Computed values

DFT-PBEsol run on SnAg₂PbS₄ in Imma finished: volume per atom = 20.2 A^3/atom
MS-B86bl run on Ti2FeIrCo2Al2 in P-4m2 finished: volume per atom = 12.8 A^3/atom
DFT-PBEsol run on HfNb3CN2 in Imm2 finished: volume per atom = 12.2 A^3/atom
DFT-PBEsol run on Na2CuSbS4 in Amm2, -3% biaxial strain in the (001) plane finished: volume per atom = 24.3 A^3/atom
AM05 run on ordered Hg₀.₆Zn₀.₄Se in Cm finished: volume per atom = 26.1 A^3/atom
DFT-PBE run on CoNdB₄ in Pbam finished: volume per atom = 10.2 A^3/atom
DFT (LDA) run on ordered MnIn₀.₅Ga₀.₅ in P4/mmm finished: volume per atom = 13.9 A^3/atom
DFT-HSE06 run on NaAgI6 in P-1, +1.5% biaxial strain in the (001) plane finished: volume per atom = 47.1 A^3/atom
PET-MAD-S 1.6 (machine-learned potential) run on AuCu₅Co₄Hf₆ in Amm2, at 12 GPa finished: volume per atom = 14.3 A^3/atom
rMS-RPBEl run on Au₃Ni in I4/mmm finished: volume per atom = 15.5 A^3/atom
MACE-MPA-0 (machine-learned potential) run on Ir8FeCo in Cmmm finished: volume per atom = 13.9 A^3/atom
DFT-PBEsol run on Ca2PbBiO6 in R3 finished: volume per atom = 14.5 A^3/atom
DFT-PBEsol run on Ag₂Co₅Ir in Amm2 finished: volume per atom = 12.6 A^3/atom
BEEF-vdW run on CuAu₂Ge₄ in R-3m finished: volume per atom = 20.0 A^3/atom
DFT-PBEsol run on V3Ni in Pm-3n, -1% uniaxial strain along [111] finished: volume per atom = 12.2 A^3/atom
DFT-PBEsol run on Pd₂Co₅ in Immm, spins ferromagnetic finished: volume per atom = 11.7 A^3/atom
DFT-PBEsol run on CuNi₂ in P-3m1, -0.75% biaxial strain in the (0001) plane finished: volume per atom = 10.5 A^3/atom
SevenNet-l3i5 (machine-learned potential) run on Cu₂Co₃Ti₂ in R3m finished: volume per atom = 12.6 A^3/atom
r2SCAN+D3(BJ) run on ZrHf₂Se₄Te₂ in Cm, at 4 GPa finished: volume per atom = 24.7 A^3/atom
r2SCAN+D4 run on ordered Mg₀.₅Cd₀.₅Te in P4/mmm finished: volume per atom = 27.0 A^3/atom
DFT-PBEsol run on Bi₂Sn₂InAlBa₄ in Pm finished: volume per atom = 36.5 A^3/atom
DFT-r2SCAN run on ordered Mg₀.₂₅Hg₀.₇₅Se in Pmm2 finished: volume per atom = 28.7 A^3/atom
DFT-r2SCAN run on RuScHf in Pmmm finished: volume per atom = 18.7 A^3/atom
DFT-PBEsol run on Cu3AsS4 in P-43m finished: volume per atom = 17.9 A^3/atom; vs observed: Cu3AsS4 (Pmn21): volume = 18.27 Å³/atom (diffraction)